Calculated properties

Q: What does DFT (r2SCAN) give for D019 yttrium trialuminide (biaxially strained by -1.2% in the (0001) plane)?
A: The volume is 19 Å³ per atom.

Q: What does DFT (PBEsol) give for LaLuAl₂O₆ (#121)?
A: The volume is 10 Å³ per atom.

Q: What does DFT (PBEsol) give for Li₂CdSiTe₄ (#82) (shear strain of +4.5% between the [100] and [001] directions) (remark: doubtful)?
A: The electron effective mass is 0.60 electron masses.

Q: What does HSE06@PBE give for In₅GaP₆ (#115)?
A: The theoretical smallest direct gap is 1.455 eV.

When Co (Fm-3m) is measured, the C12 is 160 GPa (298 K), the C44 is 92 GPa (298 K) and the Poisson's ratio is 0.337 (β (fcc), 298 K). When Co (P63/mmc) is measured, the longitudinal speed of sound is 5.827 km/s (298 K) and the transverse speed of sound is 3000 m/s. When Co (cubic close-packed (fcc), nanocrystalline, Fm-3m) is measured, the ordered moment is 1.8 μB (film, 21.6 nm, for Co, 300 K, SQUID magnetometry).
Q: What does DFT (LDA) give for cobalt metal (#225)?
A: The elastic constant C12 is 218.6 GPa, the elastic constant C44 is 180.8 GPa, the largest spin moment on one atom is 1.546 μB, the Poisson's ratio (Hill average) is 0.295, the longitudinal speed of sound in a polycrystal is 6.735 km/s and the transverse speed of sound in a polycrystal is 3.631 km/s.

In the lab, Sn (Fd-3m) shows a bulk modulus of 43 GPa (diamond cubic (alpha)).
Q: What does MACE-MPA-0 (machine-learned potential) give for alpha-elemental tin (#227)?
A: The bulk modulus is 36 GPa.

Task: estimate the DFT (LDA) result for Ti₄PtZn (#12).
Answer: density of states within about 0.2 eV of the Fermi level 0.872 states/eV per atom

Q: What does DFT (r2SCAN) give for PbSrTi₂O₆ (#123)?
A: The lattice constant a is 5.552 Å, the lattice constant c is 3.929 Å, the density is 6.671 g/cm³, the mean distance to the nearest neighbour is 2.125 Å, the shortest distance from Sr to its first shell of neighbours is 2.762 Å and the longest distance from Sr to its first shell of neighbours is 2.776 Å.

Task: estimate the PBE+D3(BJ) result for zinc silicon nitride (#187) (at 3 GPa).
Answer: change in volume -2.780 %

Q: What does SevenNet-0 (machine-learned potential) give for ScBi2RuO6 (R3)?
A: The volume is 13 Å³ per atom.

Q: What does HSE06@PBE give for CaAl₂HfO₆ (#44) (at 3 GPa)?
A: The theoretical band gap is 6.1 eV.

Task: estimate the r2SCAN+rVV10 result for WTiS₂Se₂ (#156).
Answer: density of states within about 0.2 eV of the Fermi level 0.294 states/eV per atom

Q: What does DFT (r2SCAN) give for anti-K2NiF4-type Ba₄Sb₂O?
A: The formation energy is -1.8 eV per atom.

Q: What does DFT (r2SCAN) give for ScAl3C3 (P-6m2)?
A: The density of states within about 0.2 eV of the Fermi level is 0.488 states/eV per atom.

Task: estimate the GW (G0W0@PBE) result for InGa₂AlAs₄ (#8).
Answer: theoretical band gap 1.5 eV

Q: What does DFT (LDA) give for VNbO4 (Cmmm)?
A: The magnetic moment is 0.3 μB per atom.

Task: estimate the PBE+D3(BJ) result for Ga4SeS3 (P3m1) (+0.5% biaxial strain in the (0001) plane).
Answer: lattice constant a 3.651 Å, lattice constant c 15.51 Å, density 4.212 g/cm³, mean distance to the nearest neighbour 2.380 Å, shortest distance from S to its first shell of neighbours 2.358 Å and longest distance from S to its first shell of neighbours 2.360 Å

Task: estimate the DFT (LDA) result for Mn2TeSe (R-3m) (+4.5% shear strain between [11-20] and [0001]).
Answer: largest spin moment on one atom 4.343 μB

Q: What does DFT (PBE) give for PbVCSn (#156) (fixed PbSiCSn cell)?
A: The density of states within about 0.2 eV of the Fermi level is 0.736 states/eV per atom, the mean Fermi velocity is 2.691 10⁵ m/s, the spin polarisation near the Fermi level is 35.03 % and the largest spin moment on one atom is 1.180 μB.

Task: estimate the PBE+D3(BJ) result for indium oxide bromide (#59) (uniaxial strain ∥ [010]: +1.5%).
Answer: theoretical smallest direct gap 2.142 eV

Task: estimate the DFT (PBE) result for NbTi₂Mo₃N₆ (#156) (at 5 GPa).
Answer: lattice constant a 2.983 Å, lattice constant c 15.41 Å, density 7.838 g/cm³, mean distance to the nearest neighbour 2.126 Å, shortest distance from Ti to its first shell of neighbours 2.066 Å and longest distance from Ti to its first shell of neighbours 2.111 Å

Task: estimate the RPBE result for TiPtSi (F-43m) (-0.5% uniaxial strain along [001]).
Answer: energy relative to the unstrained cell 0.166 meV/atom and uniaxial stress, positive in tension -0.613 GPa

Q: What does MACE-MPA-0 (machine-learned potential) give for ZrTiGe₂Si₂ (#22)?
A: The volume is 16 Å³ per atom.

Task: estimate the PET-OMat-S (machine-learned potential) result for AlIn (#166) (remark: doubtful: it relaxed to a cell whose proportions differ from the given one's by over 8%).
Answer: bulk modulus 46 GPa